Computed values

## thallium gold sulfide TlAuS2 in P4/mbm, No. 127
HSE06 results
calculated band gap: 0.59 eV

## In2SbP in I-42d, (102) surface
r2SCAN results
surface energy: 0.55 J/m²

## bismuth copper oxide Bi5Cu2O12 in C2/m, No. 12
r2SCAN results
bulk modulus: 134 GPa

## SrAlSiN3 in P21
r2SCAN results
net magnetic moment: 0.00 μB per atom

## actinium bismuth sulfide AcBi3S6 in P21/m, No. 11
HSE06 with spin-orbit coupling results
excess of the least direct gap over the band gap by HSE06 with spin-orbit coupling: 0.13 eV
narrowing of HSE06's band gap by spin-orbit coupling: 0.68 eV

## CaB2C2 in I4/mcm, No. 140
AFQMC on cohesion (against r²SCAN) results
correction by AFQMC to the cohesive energy: -0.21 eV per atom

## In4Te3 in Pnnm
r²SCAN+rVV10 results
formation energy: -0.38 eV per atom
observed: formation enthalpy -235.5 kJ/mol (powder, 298.15 K, bomb calorimetry of the reaction with Te to InTe)

## rubidium lead sulfide Rb2Pb2S3 in I213, No. 199, (100) surface plane
r²SCAN+rVV10 results
surface energy: 0.40 J/m²

## thallium cobalt oxide TlCo3O6 in C2/m, No. 12
r²SCAN+U results
calculated least direct gap: 1.58 eV

## PbS3 in Aea2
HSE06 results
calculated least direct gap: 2.13 eV
calculated band gap with spin-orbit coupling: 1.26 eV

## InGeTe3 in P-31m
G0W0 with spin-orbit coupling results
calculated band gap: 0.92 eV

## scandium aluminum oxide ScAlO3 in Pm-3m, No. 221
HSE06 results
volume: 9.3 Å³ per atom
observed: ScAlO3 (Pnma): volume 9.30 Å³/atom (293 K, diffraction)